First-principles data

Crystal; Symmetry; Theory; Remark; Result; experiment
CrNi5; Amm2; MACE-MPA-0 (machine-learned potential); -; "shear modulus (Hill average) 88.56 GPa; Young's modulus (Hill average) 231.8 GPa; Poisson's ratio (Hill average) 0.309; longitudinal speed of sound in a polycrystal 6.058 km/s; transverse speed of sound in a polycrystal 3.186 km/s; elastic Debye temperature 477.5 K"; -
ordered Ga0.5Al0.5Sb0.25P0.75; Pm, No. 6; SevenNet-0 (machine-learned potential); -; "shear modulus (Hill average) 29.39 GPa; Young's modulus (Hill average) 77.61 GPa; highest zone-centre vibration of the computed cell 423.9 cm⁻¹; energy of mixing from GaAlSb2 and GaAlP2 in the R3m structure 34.96 meV/atom; Poisson's ratio (Hill average) 0.321; Vickers hardness (empirical estimate) 4.437 GPa"; -
ordered KI0.5Cl0.5; P4/mmm, No. 123; DFT (PBEsol); -; "shear modulus (Hill average) 7.50 GPa; Young's modulus (Hill average) 19.21 GPa; energy of mixing from KCl and KI in the Fm-3m structure 51.45 meV/atom; Poisson's ratio (Hill average) 0.281; longitudinal speed of sound in a polycrystal 3.028 km/s; transverse speed of sound in a polycrystal 1.672 km/s"; -
Si2CSn; P2/m, No. 10; PET-OMat-S (machine-learned potential); -; "shear modulus (Hill average) 42.04 GPa; Young's modulus (Hill average) 106.5 GPa; highest zone-centre vibration of the computed cell 998.9 cm⁻¹; Poisson's ratio (Hill average) 0.267; longitudinal speed of sound in a polycrystal 5.658 km/s; transverse speed of sound in a polycrystal 3.192 km/s"; -
MgB2F8; C2/m, No. 12; rVV10; -; "shear modulus (Hill average) 20.42 GPa; Young's modulus (Hill average) 46.70 GPa; Poisson's ratio (Hill average) 0.144"; -
Mg2LaAs2; P-3m1; PET-MAD-S 1.6 (machine-learned potential); -; "shear modulus (Hill average) 35.02 GPa; Young's modulus (Hill average) 88.04 GPa; elastic constant C11 102.7 GPa; elastic constant C12 38.75 GPa; elastic constant C13 40.42 GPa; elastic constant C33 98.63 GPa"; -
W7Ta; P-4m2, No. 115; PET-MAD-S 1.6 (machine-learned potential); -; "shear modulus (Hill average) 120.3 GPa; Young's modulus (Hill average) 307.7 GPa; highest zone-centre vibration of the computed cell 248.7 cm⁻¹; energy of mixing from Ta and W in the Pm-3n structure -23.75 meV/atom; Poisson's ratio (Hill average) 0.279; longitudinal speed of sound in a polycrystal 4.598 km/s"; -
Al4PtPd5Ca2; Cmmm, No. 65; SevenNet-0 (machine-learned potential); -; "shear modulus (Hill average) 38.33 GPa; Young's modulus (Hill average) 103.0 GPa; highest zone-centre vibration of the computed cell 363.5 cm⁻¹; Poisson's ratio (Hill average) 0.344; longitudinal speed of sound in a polycrystal 4.797 km/s; transverse speed of sound in a polycrystal 2.339 km/s"; -
Ta2CuO6; P-1, No. 2; MACE-MPA-0 (machine-learned potential); not the ground state; "shear modulus (Hill average) 49.17 GPa; Young's modulus (Hill average) 124.8 GPa; Poisson's ratio (Hill average) 0.269; longitudinal speed of sound in a polycrystal 4.568 km/s; transverse speed of sound in a polycrystal 2.567 km/s; elastic Debye temperature 362.6 K"; -
NiO; I4/mmm, No. 139; r2SCAN+rVV10; -; "shear modulus (Hill average) 101.1 GPa; Young's modulus (Hill average) 263.6 GPa; largest spin moment on one atom 1.693 μB; Poisson's ratio (Hill average) 0.304"; "NiO (Fm-3m): shear modulus 90.77 GPa (single crystal, 298 K), Young's modulus 231.9 GPa (single crystal, 298 K); NiO (rock salt, Fm-3m): ordered moment 1.8 μB (for Ni, approximate); NiO (trigonal, R-3m): Poisson's ratio 0.278 (single crystal, 296 K, Hill average from single-crystal constants, ultrasonic pulse)"
Pb3S2Br2; C2/m, No. 12; MACE-MPA-0 (machine-learned potential); -; "shear modulus (Hill average) 6.42 GPa; Young's modulus (Hill average) 16.68 GPa; Poisson's ratio (Hill average) 0.300; longitudinal speed of sound in a polycrystal 1.977 km/s; transverse speed of sound in a polycrystal 1.058 km/s; elastic Debye temperature 107.6 K"; -
ordered Mo0.25W0.75Pt2; C2/m, No. 12; PET-OMAD-S (machine-learned potential); -; "shear modulus (Hill average) 135.2 GPa; Young's modulus (Hill average) 352.0 GPa; highest zone-centre vibration of the computed cell 207.0 cm⁻¹; energy of mixing from WPt2 and MoPt2 in the Immm structure -0.005 meV/atom; Poisson's ratio (Hill average) 0.301; longitudinal speed of sound in a polycrystal 4.823 km/s"; -